## In<sub>2</sub>MgS<sub>4</sub> (Imma)
vdW-DF-cx results
lattice parameter along the a axis: 7.651 Å
lattice parameter b: 7.567 Å
c: 10.709 Å

## A15 Nb3Al (Pm-3n)
GGA-PBEsol results
lattice parameter along the a axis: 5.144 Å
measured: a = 5.198 Å (A15, filaments in reacted powder-metallurgy wire, probably off-stoichiometric or oxygen-containing, X-ray diffraction)

## SmCsGeSe<sub>4</sub> (P2<sub>1</sub>2<sub>1</sub>2<sub>1</sub>)
BEEF-vdW results
lattice parameter along the a axis: 6.872 Å
lattice parameter b: 7.237 Å
c: 18.898 Å
measured: a = 6.707, b = 7.067, c = 18.334 Å (298 K, diffraction, on the paper's own axes)

## ZrSrO<sub>3</sub> (Pnma)
r2SCANh results
lattice parameter along the a axis: 5.828 Å
lattice parameter b: 8.193 Å
c: 5.783 Å
measured: a = 5.804, b = 8.213, c = 5.808 Å (powder X-ray diffraction, on the paper's own axes)

## tetragonal Pb<sub>2</sub>CsBr<sub>5</sub>
optB88-vdW results
lattice parameter along the a axis: 8.531 Å
c: 14.940 Å
measured: a = 8.493, c = 15.179 Å (layered tetragonal, single crystal, 300 K, single-crystal XRD)

## iridarsenite (IrAs<sub>2</sub>)
GGA-PBE results
lattice parameter along the a axis: 6.134 Å
lattice parameter b: 6.143 Å
c: 6.239 Å
measured: a = 6.055, b = 6.072, c = 6.159 Å (powder, on the paper's own axes)

## 2H-AlN
revPBE results
lattice parameter along the a axis: 3.145 Å
c: 5.042 Å
measured: a = 3.11, c = 4.982 Å (fully relaxed)

## tetragonal V<sub>5</sub>Si<sub>3</sub>
BLYP results
lattice parameter along the a axis: 9.502 Å
c: 4.796 Å
measured: a = 9.428, c = 4.756 Å (tetragonal, W5Si3 type, high-temperature phase)

## GdIr2 (Fd-3m)
vdW-DF-cx results
lattice parameter along the a axis: 7.528 Å
measured: a = 7.55 Å (C15 Cu2Mg type)

## MoCdTeO<sub>6</sub> (P-42<sub>1</sub>m)
BEEF-vdW results
lattice parameter along the a axis: 5.368 Å
c: 9.623 Å
measured: a = 5.286 Å (tetragonal)

## sphalerite-type CdTe
vdW-DF-cx results
lattice parameter along the a axis: 6.513 Å
measured: a = 6.47 Å (zincblende, 300 K)

## cubic Laves phase Al<sub>2</sub>La
r2SCAN+D4 results
lattice parameter along the a axis: 8.106 Å
measured: a = 8.149 Å (powder XRD)

## SrIn2O4 (Pnma)
PBE+D3 results
lattice parameter along the a axis: 9.876 Å
lattice parameter b: 3.296 Å
c: 11.575 Å
measured: a = 9.809, b = 3.265, c = 11.449 Å (diffraction, on the paper's own axes)

## θ-Al<sub>13</sub>Fe<sub>4</sub>
PBE+D3 results
lattice parameter along the a axis: 15.278 Å
lattice parameter b: 7.931 Å
c: 12.285 Å
beta: 107.69 deg
measured: a = 15.495, b = 8.084, c = 12.491 Å (monoclinic, powder XRD, on the paper's own axes)

## D022 TiAl3 (I4/mmm)
r2SCAN+D3 results
lattice parameter along the a axis: 3.801 Å
c: 8.508 Å
measured: a = 3.854, c = 8.584 Å (DO22, powder diffraction)

## inverse Heusler CoFe<sub>2</sub>Si (F-43m)
optB86b-vdW results
lattice parameter along the a axis: 5.570 Å
measured: a = 5.64 Å (polycrystal, 295 K, powder X-ray diffraction)